CoAsS (Pca21): theory against experiment

Density. In the lab it is 6.1 g/cm³ (cobaltite, average for natural mineral samples), 6.3 g/cm³ (cobaltite, specific gravity) and 6.33 g/cm³. Calculations give 6.34 g/cm³ with DFT (PBE), 6.462 g/cm³ with HSE06 hybrid DFT, 6.47 g/cm³ with r²SCAN+rVV10 and 6.41 g/cm³ with r2SCAN meta-GGA.

Volume. In the lab it is 14.49 Å³/atom (diffraction). Calculations give 14.69 Å³/atom with MACE-MPA-0 (machine-learned potential), 14.19 Å³/atom with r²SCAN+rVV10, 14.33 Å³/atom with r2SCAN meta-GGA, 14.21 Å³/atom with HSE06 hybrid DFT, 13.61 Å³/atom with DFT-LDA, 13.87 Å³/atom with DFT (PBEsol), 14.49 Å³/atom with PET-OMat-S (machine-learned potential), 13.97 Å³/atom with PET-OMat-S+D3(BJ) (machine-learned potential), 13.97 Å³/atom with PBEsol+U, 14.49 Å³/atom with DFT (PBE), 14.22 Å³/atom with SCAN0 and 14.35 Å³/atom with MS1.

Band gap. Experiment gives 0.75 eV (cobaltite, 298 K) and 0.6 eV (cobaltite, 298 K). Calculations give 0.82 eV with DFT (PBE), 0.86 eV with WC, 0.90 eV with revTPSS, 0.93 eV with optB88-vdW+U, 1.24 eV with GW (G₀W₀@PBE), 1.27 eV with mBJ, 0.89 eV with PBEsol+DMFT, 1.41 eV with DD-r²SCANH with spin-orbit coupling, 0.84 eV with DFT-LDA, 1.77 eV with HSE06 hybrid DFT, 0.89 eV with PBEsol+U, 1.11 eV with r2SCAN meta-GGA, 1.28 eV with mTASK and 0.81 eV with DFT (PBEsol).